| compound | symmetry | lab value | method | volume [Å³ per atom] |
|---|---|---|---|---|
| Na2La2Ti3O10 | I4/mmm | volume = 12.36 Å³/atom (diffraction) | r²SCAN | 12.4 |
| LiReIr2 | P-6m2 | - | PBE | 14.4 |
| BaLuSnSe | Cmcm | - | r²SCAN | 30.6 |
| InIO5 | C2/c | - | HSE06+D3 | 12.1 |
| SrTaSbO6 | P312 | - | r²SCAN | 14.5 |
| U2W3Si4 | P21/c | - | r²SCAN | 16.8 |
| Th2S3 | Pnma | volume = 23.61 Å³/atom (diffraction) | PBE | 23.3 |
| IrPtSi3 | Pnma | - | r²SCAN | 15.4 |
| LaTaON2 | Fmmm | - | r²SCAN+rVV10 | 13.0 |
| LuZrPd2 | P4/nmm | - | r²SCAN | 19.4 |
| NiAsP | P21/c | - | r²SCAN | 15.0 |
| LaSnI | P-3m1 | - | r²SCAN+rVV10 | 37.1 |